Computed values

CuAsS₂ (Pnma, #62), (001) facet | r2SCAN+rVV10 | IP: 4.73 eV
Ba₂C₃ (C2/m, #12), (001) facet | r2SCAN+rVV10 | IP: 1.55 eV
Ti₃Ca₂O₈ (C2/m, #12), (311̄) facet | DFT-r2SCAN | IP: 6.91 eV
Cu₂LiCs₃Te₂S (Cmcm, #63), (010) facet | DFT-r2SCAN | IP: 3.51 eV
In₂BeO₄ (Pnma, #62), (121) facet | DFT-r2SCAN | IP: 6.56 eV
LaSiAsO₆ (P312, #149), (112̄2) facet | DFT-r2SCAN | IP: 6.73 eV
Mo₄TaHfMg₁₃CuN₂₀ (P2₁, #4), (100) facet | DFT-r2SCAN | IP: 3.90 eV
NaSr3SiS3 (P-1), (1-10) surface | DFT-r2SCAN | IP: 3.65 eV
pyrite-type platinum diantimonide, (100) facet | r2SCAN+rVV10 | IP: 4.83 eV
Zn10InGa3O16 (P2/m), (110) surface | DFT-r2SCAN | IP: 5.84 eV
WNbO₄ (Pbcn, #60), (111) facet | DFT-r2SCAN | IP: 4.34 eV
antimony selenide (P2₁/c, #14), (010) facet | r2SCAN+rVV10 | IP: 5.41 eV [expt.: Sb2Se3 (orthorhombic, Pbnm setting, Pnma): ionisation energy 5.13 eV ((100) face, XPS valence band edge and secondary electron cut-off)]
MnBeSr₂O₅ (Imma, #74), (010) facet | DFT-r2SCAN | IP: 5.23 eV
alumotantite (aluminum tantalate), (001) facet | DFT-r2SCAN | IP: 8.13 eV
CdZn3O4 (Cmcm), (110) surface | DFT-r2SCAN | IP: 5.56 eV
NbAlO₃ (P6̄2m, #189), (101̄2) facet | DFT-r2SCAN | IP: 3.95 eV